At the PBE0 level, Ag2HgSiS4 (space group Pmn21) (-1.5% biaxial strain in the (001) plane) shows a theoretical band gap of 2.43 eV.
At the GAM level, Cu6InSn (space group P-6m2, hexagonal) shows a theoretical band gap of 0.00 eV.
According to PET-MAD-S 1.6 (machine-learned potential), C3GaNb4 (space group P63/mmc, hexagonal) (+0.8% (0001) biaxial strain) has an energy relative to the unstrained cell of 1.654 meV/atom and a mean in-plane stress, positive in tension of 2.540 GPa.
At the PET-OMat-S (machine-learned potential) level, AuCu4In (space group Cmmm, orthorhombic) (remark: without LO-TO splitting) shows a top optical phonon of 209 cm⁻¹.
At the PBEsol level, AlGa3NSb3 (space group R3m, rhombohedral) (using the Ga3AlNAs3 cell parameters) shows a reflectance at 589 nm of 33.18 %, a refractive index at 589 nm of 3.630, an extinction coefficient at 589 nm of 0.542, a refractive index at 193 nm of 1.148 and an extinction coefficient at 193 nm of 2.553.
In the lab, C6H10N2O4 (Ibam) at ambient pressure shows a volume of 8.17 Å³/atom (293 K, diffraction). According to MACE-MPA-0+D3(BJ) (machine-learned potential), C6H10N2O4 (space group Ibam, orthorhombic) (2 GPa) has a volume of 7.9 Å³ per atom.
According to optB88-vdW, Lu2MgO6Si (space group R-3, rhombohedral) has a mean electron mass of 0.41 electron masses.
At the TASK level, α-OPb (+6.75% shear deformation between [100] and [001]) (remark: doubtful) shows a hole mass (harmonic mean over directions) of 2.529 m_e.
At the r2SCAN+D3(BJ) level, TiS3 (space group P21/m) (+5.4% shear strain between [100] and [010]) shows an energy relative to the unstrained cell of 5.988 meV/atom and a shear stress of 1.953 GPa.
At the PET-OMat-S (machine-learned potential) level, Ni4Sc3Zn2 (space group C2/m, monoclinic) shows a lowest optical phonon at the zone centre (negative if imaginary) of 69.92 cm⁻¹.
At the r²SCAN level, Al3Ni2Ru3Ti2 (space group P4mm, tetragonal) shows a density of states within about 0.2 eV of the Fermi level of 0.310 states/eV per atom.
According to PBEsol, Sr3MgO (space group Pm-3m) has a bulk modulus of 34 GPa.